Mn<sub>2</sub>Ta<sub>2</sub>O<sub>7</sub> (C2/m), (010)-oriented surface, t<sub>film</sub> = 8.9 Å
functional: HSE12s
remark: not the ground state
highest spin moment of any atom: 4.638 μB

CsZnAs (P-6m2), (11-20) surface, 4.2 Å film
functional: hybrid DFT (HSE06)
conduction band minimum below the vacuum level: 1.38 eV

Y<sub>4</sub>HfRh<sub>5</sub> (P4/mmm), (110)-oriented surface, t<sub>film</sub> = 7.0 Å
functional: DFT (PBEsol)
surface formation energy: 1.50 J m⁻²

ordered Ta<sub>0.1</sub>Nb<sub>0.9</sub> (P4/mmm), (110)-oriented surface, t<sub>film</sub> = 9.2 Å
functional: HSE12s
mean density of states in a window of roughly ±0.2 eV centred on E<sub>F</sub>: 1.131 states/eV per atom

Ba<sub>3</sub>Au<sub>2</sub>Zn<sub>2</sub>As<sub>4</sub> (P-3m1), neutral vacant Ba site (Va<sub>Ba</sub>) (next to 6 As and 6 Au), relative to the pure elements, supercell of 33 atoms
functional: DFT (PBEsol)
remark: doubtful
defect formation energy: 3.87 eV

La<sub>4</sub>NS<sub>3</sub>Cl<sub>3</sub> (P6<sub>3</sub>mc), As-on-N substitution (As<sub>N</sub>), sublattice concentration 1/4
functional: DFT (r2SCAN)
a: 9.590 Å
c lattice constant: 7.107 Å
mean dopant–neighbour distance over the 4 closest atoms: 2.699 Å
ΔV<sub>atom</sub>/V<sub>atom</sub>: 3.980 %

ordered PtS<sub>1.6</sub>Se<sub>0.4</sub> (P-3m1), Cl-on-S substitution (Cl<sub>S</sub>) (site 1 of 4), sublattice concentration 1/24
functional: r²SCAN+D3(BJ)
a: 3.588 Å
c lattice constant: 25.78 Å
mean dopant–neighbour distance over the 3 closest atoms: 2.561 Å
ΔV<sub>atom</sub>/V<sub>atom</sub>: 0.600 %

ullmannite-type IrSbSe (P213)
functional: DFT (r2SCAN)
cell volume per atom: 20.1 Å^3/atom

MgAu6 (P4/mmm), In substituting for Au (8-fold site), 1 in 24
functional: hybrid DFT (HSE06)
ΔE<sub>sub</sub>: -0.74 eV

CoPdPt<sub>7</sub> (Fmm2)
functional: EAM (force field)
bulk modulus: 287 GPa

CuSnSb (P3m1), neutral interstitial Sn (Sn<sub>i</sub>), supercell of 27 atoms
functional: r²SCAN+SOC
mean density of states in a window of roughly ±0.4 eV centred on E<sub>F</sub>: 0.425 states/eV per atom

Y<sub>3</sub>Cu<sub>4</sub>Zn<sub>2</sub> (C2/m)
functional: HISS
mean density of states in a window of roughly ±0.2 eV centred on E<sub>F</sub>: 0.585 states/eV per atom

ordered Ta<sub>0.5</sub>Nb<sub>0.5</sub>N (P-6m2), (11-20)-oriented surface, t<sub>film</sub> = 8.8 Å
functional: DFT (PBEsol)
mean density of states in a window of roughly ±0.2 eV centred on E<sub>F</sub>: 0.534 states/eV per atom

LaIrRhO<sub>6</sub> (P312)
functional: hybrid DFT (HSE06)
remark: not the ground state; doubtful: it includes the strain energy of another functional's geometry
E<sub>mix</sub> (ref. LaIr<sub>2</sub>O<sub>6</sub> and LaRh<sub>2</sub>O<sub>6</sub>, both P-31m): -47.13 meV/atom

Hf<sub>6</sub>MnAsP (P-6)
functional: hybrid DFT (HSE06)
computed band-gap energy: 0.00 eV

InHBr (C2/m), (001) surface, 13.4 Å film
functional: hybrid DFT (HSE06)
conduction band minimum below the vacuum level: 2.63 eV

Sr<sub>2</sub>SnO<sub>4</sub> (Fddd)
functional: DD-r²SCANH
computed band-gap energy: 5.39 eV
experimental value: Sr2SnO4 (Cmce): optical gap 4.6 eV (roughly, at an unstated temperature, by optical absorption)

VPd5 (Cmmm)
functional: HISS
magnetic moment per atom: 0.29 Bohr magnetons per atom

FePt<sub>3</sub> (I4/mmm), neutral antisite Fe on the Pt sublattice (Fe<sub>Pt</sub>) (site 1 of 2), supercell of 32 atoms
functional: DFT (r2SCAN)
average outward displacement of the defect's nearest neighbors: -0.038 Å
maximum atomic displacement in the host lattice: 0.061 Å

SrRuP (P4/nmm)
functional: SevenNet-0 (machine-learned potential)
heat of formation: -0.90 eV/atom

Fe<sub>2</sub>Co<sub>2</sub>Ge, (0001)-oriented film, ca. 12 Å thick, in the ordered crystal's own setting, outermost Fe sites occupied by Ru
functional: hybrid DFT (HSE06)
work function: 4.02 eV

NiBiSe (P213), neutral Se-on-Bi antisite, 24-atom cell
functional: DFT (PBEsol)
mean density of states in a window of roughly ±0.4 eV centred on E<sub>F</sub>: 0.534 states/eV per atom

In8TeSeS2 (No. 8)
functional: PBEsol+D3(BJ)
remark: doubtful: it includes the strain energy of another functional's geometry
heat of formation: -0.24 eV/atom

Ta<sub>4</sub>Cr (I4/m), (100)-oriented surface, t<sub>film</sub> = 3.6 Å
functional: DFT (PBEsol)
mean density of states in a window of roughly ±0.2 eV centred on E<sub>F</sub>: 1.001 states/eV per atom
spin polarization near E<sub>F</sub>: -5.37 %
highest spin moment of any atom: 3.404 μB